First-principles data

compound & symmetry & case & theory & result & observed \\
\hline
HfTiV$_4$H$_8$ & I-4, tetragonal & - & DFT-LDA & average DOS within approximately ±0.4 eV of the Fermi level 0.524 states/eV per atom & - \\
ZrRuSi & P-62m, hexagonal & - & MACE-MPA-0 (machine-learned potential) & average volume per atom 16.2 Å³/atom & volume = 15.78 Å³/atom (diffraction) \\
PbCNi3 & Pm-3m & - & DFT (PBE) & bulk modulus 161 GPa & - \\
GeSi$_9$C$_2$ & P3m1, trigonal & (0001) in-plane biaxial strain of +1.5% & GFN1-xTB (tight binding) & average DOS within approximately ±0.4 eV of the Fermi level 0.068 states/eV per atom; strain energy per atom 4.718 meV per atom; mean in-plane stress (negative in compression) 2.776 GPa & - \\
SnSi5C4Ge2 & R3 & - & HSE06@PBE & theoretical minimum direct band gap 1.399 eV & - \\
ZrTa$_2$N$_3$ & C2/m, monoclinic & under an applied pressure of 2.5 GPa & DFT (PBE) & average DOS within approximately ±0.4 eV of the Fermi level 0.386 states/eV per atom & - \\
InP & - & - & DFT (PBE) & Poisson's ratio (Voigt–Reuss–Hill average) 0.277; calculated Vickers hardness (empirical relation) 4.674 GPa; longitudinal wave speed c$_L$ in a polycrystal 4.699 km s⁻¹; polycrystalline transverse sound velocity 2.608 km s⁻¹; elastic Debye temperature θ$_D$ 289.7 K & Poisson's ratio = 0.369 (zincblende, single crystal, 300 K, stress and transverse strain within {111} plane, from measured elastic constants, ultrasonic wave velocities), microindentation hardness = 4.1 GPa, longitudinal speed of sound = 5.13 km/s, transverse speed of sound = 3.103 km/s (zincblende, 300 K, one of two shear modes), Debye temperature = 425 K \\
w-BN & P6$_3$mc, hexagonal & +1% [0001] uniaxial strain & PBE+D3(BJ) & static k value 6.9 & unstrained BN (hexagonal, P63/mmc): static permittivity = 4 (ceramic, at 1 MHz, hot-pressed) \\